rhombohedral NiCo4Si10 (space group R-3m), +2.4% biaxial strain in the (10-10) plane, other dimensions held; DFT (LDA); electronic DOS in a window of about ±0.4 eV centered on the Fermi energy: 0.297 states/eV per atom; half-trace of the in-plane stress tensor (compression negative): 9.766 GPa
orthorhombic InCu5Gd (space group Pnma); PBE+U; E_f: -0.21 eV atom⁻¹
orthorhombic Ti2TaHfSi4 (space group Pmmm); DFT-PBEsol; atomic volume: 15.3 Å^3/atom
TiNb2Mo3Co7 (space group R3m); DFT-r2SCAN (remark: doubtful); E_f: -0.06 eV atom⁻¹
trigonal Ga6Sb5As (space group P3m1); PBE0 (remark: doubtful: the step to a band edge, which was taken from another method's bands, may not hold here); calculated VBM–CBM gap: 0.70 eV
CoGeO3 (space group C2/c), no spin; MS2; calculated VBM–CBM gap: 0.00 eV
monoclinic ZnMg5S6 (space group C2/m), -2% uniaxial strain along [100]; WC; ΔE vs. the undeformed cell: 2.874 meV per atom; uniaxial normal stress (compression negative): -2.651 GPa
2H-gallium phosphide; DFT-PBE; atomic volume: 20.8 Å^3/atom [observed: GaP (F-43m): volume 20.24 Å³/atom (diffraction)]
tetragonal NiCoFe2 (space group P4/mmm), +4.5% shear strain between [001] and [100]; PET-OMat-S (machine-learned potential); ΔE vs. the undeformed cell: 7.373 meV per atom; shear stress component: 4.585 GPa
GaTe, sheet; HSE06@PBE; calculated minimum direct band gap: 2.027 eV
rhombohedral InSbSeTe2 (space group R3m); PBE+D3(BJ); atomic volume: 29.0 Å^3/atom
rhombohedral KH3F4 (space group R-3c), +1.5% uniaxial strain along [1-100]; DFT (LDA) (remark: doubtful: it relaxed to a cell whose proportions differ from the given one's by over 8%); calculated VBM–CBM gap: 7.45 eV